DFT results

We ran r²SCAN on Bi4NiLa3Te2 in #129 and found that its mean atomic volume is 30 Å³ per atom. Experimentally, SnBaS2 (P21/c) has a volume of 28.57 Å³/atom (diffraction). We ran r²SCAN on SnBaS2 in #14 and found that its mean atomic volume is 29 Å³ per atom. Measurements on InBiBa2Se5 (Cmc21) find a volume of 30.29 Å³/atom (293 K, diffraction). We ran r²SCAN on InBiBa2Se5 in #36 and found that its mean atomic volume is 31 Å³ per atom. We ran r2SCAN+rVV10 on NaAlTe2 in I-42d and found that its mean atomic volume is 33 Å³ per atom. When Mn3CaTe4 in #43 is calculated with r2SCAN+rVV10, the mean atomic volume is 26 Å³ per atom. We ran r²SCAN on PtCo3N in #156 and found that its mean atomic volume is 11 Å³ per atom. We ran r2SCAN+U on Na3Cu2FeO6 in C2/m and found that its mean atomic volume is 10 Å³ per atom. When FeKO3 in #194 is calculated with r2SCAN+U, the mean atomic volume is 14 Å³ per atom. We ran r2SCAN+rVV10 on PdCl3 in C2 and found that its mean atomic volume is 23 Å³ per atom. In experiments on PtMn3 (Pm-3m), the volume is 14.08 Å³/atom (diffraction). When Cu3Au-type PtMn3 is calculated with GGA-PBE, the mean atomic volume is 13 Å³ per atom. We ran r2SCAN+rVV10 on GaInSeS2 in #36 and found that its mean atomic volume is 23 Å³ per atom. When HgAgCs2F6 in #136 is calculated with r²SCAN, the mean atomic volume is 19 Å³ per atom. When Mo3Mn2O11 in #5 is calculated with r2SCAN+U, the mean atomic volume is 19 Å³ per atom. When TiRhGe in F-43m is calculated with r²SCAN, the mean atomic volume is 17 Å³ per atom. When Li2SrP4O12 in C2 is calculated with HSE, the mean atomic volume is 14 Å³ per atom. In the lab, Mn2Pu (Fd-3m) shows a volume of 16.14 Å³/atom (diffraction). When C15 Mn2Pu in #227 is calculated with GGA-PBE, the mean atomic volume is 16 Å³ per atom. Measurements on AuCu3 (Pm-3m) find a volume of 13.08 Å³/atom (diffraction). We ran r²SCAN on L12 AuCu3 and found that its mean atomic volume is 13 Å³ per atom. Experimentally, CaSr2TeO6 (P21/c) has a volume of 13.91 Å³/atom (diffraction). We ran r²SCAN on CaSr2TeO6 in #12 and found that its mean atomic volume is 14 Å³ per atom. When LiBC (lithium borocarbide) in #194 is calculated with HSE, the mean atomic volume is 8 Å³ per atom. Experiment gives MnSe (P63mc) a volume of 24.70 Å³/atom (diffraction). When NiAs-type MnSe in P63/mmc is calculated with r2SCAN+rVV10, the mean atomic volume is 19 Å³ per atom. When Fe3Cs7O8 in #1 is calculated with r2SCAN+rVV10, the mean atomic volume is 23 Å³ per atom. We ran r²SCAN on Sr3MnBi2O in P4/nmm and found that its mean atomic volume is 30 Å³ per atom. We ran r2SCAN+U on KFeCr2O8 in C2/m and found that its mean atomic volume is 15 Å³ per atom. When GdRu6SnB2 in P4/mmm is calculated with GGA-PBE, the mean atomic volume is 15 Å³ per atom. We ran r2SCAN+rVV10 on RbPbCl3 (rubidium lead trichloride) in #38 and found that its mean atomic volume is 29 Å³ per atom. When Zr4CdBa3O12 in #146 is calculated with r²SCAN, the mean atomic volume is 14 Å³ per atom. When FeMnCsSe3 in #20 is calculated with r²SCAN, the mean atomic volume is 30 Å³ per atom. When SnSrF6 in #148 is calculated with r2SCAN+rVV10, the mean atomic volume is 16 Å³ per atom. When EuCN2 in R-3m is calculated with r²SCAN, the mean atomic volume is 17 Å³ per atom. When Fe8Ti7Ce in #221 is calculated with r²SCAN, the mean atomic volume is 14 Å³ per atom. When Be2RuTi in #225 is calculated with r²SCAN, the mean atomic volume is 11 Å³ per atom. When Ag4MgSnTe4 in P4mm is calculated with HSEsol, the mean atomic volume is 26 Å³ per atom.